Simulation summary

PBEsol predicts that cubic AgLa (No. 221) (remark: without LO-TO splitting) has a maximum zone-center phonon frequency (no LO-TO splitting) of 104 cm-1. PET-OMAD-S (machine-learned potential) gives cubic PdAg3Mg4Sb4 (No. 215) a formation enthalpy of -0.35 eV/atom. LDA predicts that Pt (Fm-3m) (at 5 GPa) has an electronic density of states near the Fermi level (within about 0.2 eV) of 1.687 states/eV per atom, an avg. Fermi velocity vF of 4.578 10⁵ m/s, a polarization-averaged intraband plasma energy of 9.185 eV and a direction-averaged ρλ of 3.366 10⁻¹⁶ Ω m². In experiments on Pt (fcc, Fm-3m) at ambient pressure, the plasma energy is 5.15 eV (optical). LDA gives cubic Pb3ScS4 (No. 221) a polycrystalline shear modulus in the Voigt-Reuss-Hill approximation of 29.72 GPa, a polycrystalline Young's modulus (Hill) of 78.28 GPa, a Poisson's ratio (Voigt–Reuss–Hill average) of 0.317, a longitudinal sound velocity vl (polycrystalline) of 3.941 km/s, a shear sound speed (polycrystalline) of 2.039 km/s and a Debye temperature from elastic wave velocities of 238.7 K. PET-MAD-S 1.6 (machine-learned potential) predicts that NaAs3 (R-3m) has an average volume per atom of 34.4 A^3/atom. LDA (VWN) predicts that tetragonal MgKP (No. 129) (remark: doubtful) has a hole effective mass mh* harmonically averaged over directions of 0.722 m_e. PBEsol gives trigonal SnCuNi (No. 156) a basal-plane ρλ of 8.006 10⁻¹⁶ Ω m² and a c-axis resistivity–mean free path product of 8.827 10⁻¹⁶ Ω m². RPBE predicts that antifluorite Na2Se ((111) in-plane biaxial strain of +1%) has an average volume per atom of 28.9 A^3/atom. As measured, unstrained Na2Se (Fm-3m) has a volume of 26.31 Å³/atom (diffraction). PBEsol gives cubic InNi2Sc (No. 225) a bulk modulus of 135 GPa. PBEsol gives cubic Ge5C3 (No. 215) an average volume per atom of 14.3 A^3/atom. PBEsol gives tetragonal MoTa (No. 123) (3/3 superlattice) a phonon-induced electrical resistivity parallel to the basal plane at room temperature of 6.161 μΩ·cm, an e-ph resistivity at room temperature (I ∥ c) of 9.862 μΩ·cm, a dimensionless electron–phonon coupling λel-ph of 0.321 and an electronic mean free path ℓ at room temperature of 12.60 nm. r2SCAN gives tetragonal Rh2SrP2 (No. 139) a c-axis resistivity–mean free path product of 17.05 10⁻¹⁶ Ω m². PET-OMAD-S (machine-learned potential) gives cubic SnAg3 (No. 221) a formation enthalpy of -0.03 eV/atom. Measurements on SnAg3 (ε, Pmmn) find a formation enthalpy of -16.7 kJ/mol (298 K, nominal composition Ag0.744Sn0.256, tin solution calorimetry). PET-OMAD-S (machine-learned potential) predicts that pyrite-type RhSe2 (No. 205) has an average volume per atom of 17.9 A^3/atom. As measured, RhSe2 (Pa-3) has a volume of 17.84 Å³/atom (diffraction). GW (G0W0 from PBE) predicts that rhombohedral ordered Sc0.5Ga0.5N (No. 166) has a theoretical direct gap Eg,dir of 4.020 eV. WC predicts that trigonal Zr2TiN3 (No. 164) has an electronic density of states near the Fermi level (within about 0.2 eV) of 0.334 states/eV per atom. PBEsol gives TaNbMoC2 (R3m) a basal-plane ρλ of 9.637 10⁻¹⁶ Ω m², a c-axis resistivity–mean free path product of 7.257 10⁻¹⁶ Ω m², a Poisson's ratio (Voigt–Reuss–Hill average) of 0.280, a longitudinal sound velocity vl (polycrystalline) of 6.744 km/s, a shear sound speed (polycrystalline) of 3.729 km/s and a Debye temperature from elastic wave velocities of 537.9 K. PBEsol gives zinc blende SiC a formation enthalpy of -0.27 eV/atom. Measurements on it find a formation enthalpy of -62.7 kJ/mol (3C, 298 K). PBEsol predicts that K2S (Fm-3m) has a theoretical direct gap Eg,dir of 2.562 eV. mBJ predicts that cubic HfOS (No. 198) has an effective mass of electrons of 1.07 m_e. PBEsol predicts that InGaAlP3 (P3m1) (+1.6% uniaxial strain along [0001]) has a hole effective mass mh* harmonically averaged over directions of 0.235 m_e, a strain energy per atom of 2.327 meV per atom and a tension-positive uniaxial stress of 2.187 GPa. PET-OMat-S (machine-learned potential) gives hexagonal CdYGe (No. 194) (remark: without LO-TO splitting) a maximum zone-center phonon frequency (no LO-TO splitting) of 186 cm-1. PBEsol predicts that GaAlBP3 (P3m1) has a lattice parameter a of 3.628 Å, a cell length c of 9.097 Å, a volumetric mass density of 3.210 g/cm³ and an average nearest-neighbour interatomic distance of 2.163 Å. r2SCAN gives cubic Laves phase W2Zr an electronic density of states near the Fermi level (within about 0.2 eV) of 0.421 states/eV per atom. PBEsol predicts that Al2GaN3 (Immm) (on the lattice of Sc2GaN3) (remark: doubtful) has a lowest optical phonon frequency at Γ (imaginary shown as negative) of -165.9 cm-1. PBE0@PBE gives cubic ordered Rb0.75K0.25I (No. 221) a theoretical VBM–CBM gap of 5.62 eV. PBE0@PBE gives rhombohedral AlBP2 (No. 160) ((11-20) in-plane biaxial strain of -1%) a theoretical direct gap Eg,dir of 2.959 eV. PBE+D3 gives cubic BN ((110) in-plane biaxial strain of +3%) an average volume per atom of 6.2 A^3/atom. When unstrained BN (F-43m) is measured, the volume is 5.91 Å³/atom (diffraction). PBEsol predicts that cubic AuCs (No. 221) (-1.2% uniaxial strain parallel to [001]) has an average volume per atom of 36.1 A^3/atom. In the lab, unstrained AuCs (Pm-3m) shows a volume of 38.60 Å³/atom (293 K, diffraction). LDA gives rock-salt TaC (Fm-3m) (-0.8% biaxial strain in the (001) plane) a lowest optical phonon frequency at Γ (imaginary shown as negative) of 552.0 cm-1. PBEsol gives Heusler GaNi2Zr (No. 225) a volumetric mass density of 8.419 g/cm³, an average nearest-neighbour interatomic distance of 2.612 Å, a lattice parameter a of 6.033 Å and a mean distance between the zirconium site and the 8 closest atoms of 2.612 Å. Experimentally, it has a = 6.098 Å (L2_1 Heusler, polycrystal, 300 K, powder XRD Rietveld). r2SCAN predicts that TiCuAl2 (P-6m2) has an elastic stiffness constant C13 of 74.21 GPa, an elastic stiffness constant C33 of 260.4 GPa, an elastic stiffness constant C44 of 95.83 GPa, a polarization-averaged intraband plasma energy of 4.260 eV, an unscreened plasma energy in the basal plane of 5.064 eV and a c-axis unscreened plasma energy of 1.780 eV.